Computed values

r2SCAN+D3(BJ) gives CaMgGe2P4 (space group I-4) (remark: doubtful: it includes the strain energy of another functional's geometry) an energy of formation of -0.47 eV/atom.
AM05 predicts that BaRhF6 (space group R-3m) has a density of states within about 0.2 eV of the Fermi level of 0.885 states/eV per atom.
SevenNet-l3i5 (machine-learned potential) predicts that Sr2MgRhO6 (space group R-3) has a lowest optical phonon at the zone centre (negative if imaginary) of 27.92 cm⁻¹.
DFT (PBEsol) predicts that BiNbO4 (space group C2/c) (+1.5% biaxial strain in the (010) plane) has an energy relative to the unstrained cell of 4.910 meV/atom and a mean in-plane stress, positive in tension of 4.118 GPa.
SevenNet-0 (machine-learned potential) gives cubic CaSiO3 perovskite (-1.5% biaxial strain in the (001) plane) a volume of 9.2 Å³/atom. Measurements on unstrained CaSiO3 (P-1) find a volume of 13.36 Å³/atom (diffraction).
DFT-LDA predicts that K2NiF4-type Ca2SiO4 (space group I4/mmm) (at 8 GPa) has a mean electron mass of 0.56 m_e.
SevenNet-l3i5 (machine-learned potential) gives Mn2Ni5Co (space group P3m1) an energy of formation of 0.07 eV/atom.
MS2 gives NaBaHgBi (space group F-43m) (+1% biaxial strain in the (111) plane) (remark: doubtful) a mean electron mass of 0.17 m_e.
GW (G0W0 from HSE06) gives In2O3 (space group Cmc21) (+1.5% biaxial strain in the (001) plane) a calculated band gap of 3.38 eV. Measurements on unstrained In2O3 (cubic bixbyite, Ia-3) find a band gap of 2.7 eV (single crystal, photoemission).
r2SCAN meta-GGA predicts that Ba2ScVO6 (space group Fm-3m) has a largest spin moment on one atom of 0.000 μB.
r2SCAN meta-GGA predicts that Pb4SnSe3Te2 (space group I4mm) (-2% biaxial strain in the (001) plane) has an energy relative to the unstrained cell of 9.972 meV/atom and a mean in-plane stress, positive in tension of -2.460 GPa.
DFT (PBEsol) gives Rb2LaInO4 (space group P2/m) (on the lattice of Rb2LaYO4) a bulk modulus of 67 GPa.
rev-vdW-DF2 gives EuOBr (space group P4/nmm) (+1.6% uniaxial strain along [001]) a mean transverse strain of -0.299 %.
HSE06 hybrid DFT predicts that CuAuSn (space group I4/mmm) (+2% biaxial strain in the (001) plane) has a calculated band gap of 0.00 eV.
MS-B86bl predicts that Sc5FeAg4 (space group P4/mmm) has a density of states within about 0.2 eV of the Fermi level of 0.692 states/eV per atom.
BLYP+D3(BJ) gives cubic SrSnO3 (+1.5% biaxial strain in the (111) plane) an energy relative to the unstrained cell of 5.113 meV/atom and a mean in-plane stress, positive in tension of 3.818 GPa.